How well do first-principles methods describe C4H6O5N6 (P21)?

### Volume
| source | value | notes |
|---|---|---|
| r²SCAN+rVV10 | 9.43 Å³/atom | calculated |
| measured | 10.02 Å³/atom | 173 K, diffraction |